{"compound": "Ga1 Lu1 Sn1", "space_group": "Imma", "method": "PBE+D3(BJ)", "average DOS within approximately ±0.2 eV of the Fermi level [states/eV per atom]": 0.489}
{"compound": "delta-MoN", "space_group": "P63mc", "method": "LDA", "average DOS within approximately ±0.4 eV of the Fermi level [states/eV per atom]": 0.388}
{"compound": "As2 Ba1", "space_group": "P6/mmm", "lab value": "As2 Ba1 (Pc): volume = 28.99 Å³/atom (diffraction)", "method": "PET-MAD-S 1.6 (machine-learned potential)", "V/N [Å^3/atom]": 28.6}
{"compound": "Cd3 S2 Se1", "space_group": "P-3m1", "method": "LAK", "calculated energy gap [eV]": 0.65}
{"compound": "Ga1 P1 S1 Zn1", "space_group": "R3m", "system": "under biaxial strain of -1% in the (0001) plane", "method": "WC", "V/N [Å^3/atom]": 19.6}
{"compound": "NiAuIn2", "space_group": "P2/m", "system": "+0.75% biaxial strain in the (100) plane", "method": "PBE", "average DOS within approximately ±0.4 eV of the Fermi level [states/eV per atom]": 0.382, "avg. in-plane stress (+ = tension) [GPa]": 0.832}
{"compound": "ordered Ga0.5Al0.5P0.5Sb0.5", "space_group": "R3m", "method": "PBEsol", "softest optical mode frequency at q = 0 (negative if unstable) [cm^-1]": 65.78}
{"compound": "Al1 Ga1 O3", "space_group": "R3c", "lab value": "Al1 Ga1 O3 (alloy, R-3c): band gap = 6.45 eV (film, XPS energy-loss onset)", "method": "HSE06", "calculated lowest direct bandgap [eV]": 5.523}